Computed values

In experiments on CuI (F-43m), the volume is 27.74 Å³/atom (diffraction). r²SCAN+rVV10 gives γ-CuI (F-43m) a V/N of 26.7 Å³/atom.

HSE predicts that triclinic SrCu₇Mn₄AlGe₃Se₁₆ (P1) has a V/N of 23.7 Å³/atom.

r²SCAN+rVV10 predicts that AcO (R3m) has a V/N of 23.0 Å³/atom.

r²SCAN+U+rVV10 predicts that FeGaO3 (R-3) has a V/N of 9.9 Å³/atom.